First-principles data

- W3Nb2V in P4/mmm, No. 123: MACE-MPA-0 (machine-learned potential) cell volume per atom 16.3 Å^3/atom
- Al2CuNiPt2Ti2 in P-4m2, No. 115: MACE-MPA-0 (machine-learned potential) cell volume per atom 14.3 Å^3/atom
- InTlSr2Br2Cl4 in P1, No. 1: r2SCAN cell volume per atom 35.4 Å^3/atom
- Co6ZnGaGe4 in P6/mmm: HSE06 (remark: doubtful) cell volume per atom 13.8 Å^3/atom
- Ta3Ge5As in C2, No. 5: HSE06 cell volume per atom 16.0 Å^3/atom
- RbBaAs in P4/nmm: PBEsol cell volume per atom 42.2 Å^3/atom
- GaAl3Mg4As4O4 in P1, No. 1: LDA cell volume per atom 16.3 Å^3/atom
- AlAu2Pd2 in I4/mmm, No. 139: r2SCAN+SOC cell volume per atom 15.5 Å^3/atom
- KGaS2 in I4/mcm: HSE06 cell volume per atom 23.7 Å^3/atom
- SnCoF6 in R-3, No. 148: r2SCAN cell volume per atom 13.3 Å^3/atom; vs measured: volume = 13.65 Å³/atom (diffraction)
- Mg4SeTe3 in Cmmm: r2SCAN cell volume per atom 24.8 Å^3/atom
- MAX-phase SnHf2N: MS-B86bl cell volume per atom 16.5 Å^3/atom
- Zn3Be2Se3TeS in Cm, No. 8: PET-OMat-S (machine-learned potential) cell volume per atom 21.3 Å^3/atom
- In3Zn2 in P-3m1, No. 164: MACE-MPA-0 (machine-learned potential) (remark: doubtful: it relaxed to a cell whose proportions differ from the given one's by over 8%) cell volume per atom 23.8 Å^3/atom
- Ga2InN2As in P3m1, No. 156, 15 GPa: LDA cell volume per atom 14.2 Å^3/atom
- In6Sr4O12Te in I-43m, No. 217: r2SCAN cell volume per atom 23.4 Å^3/atom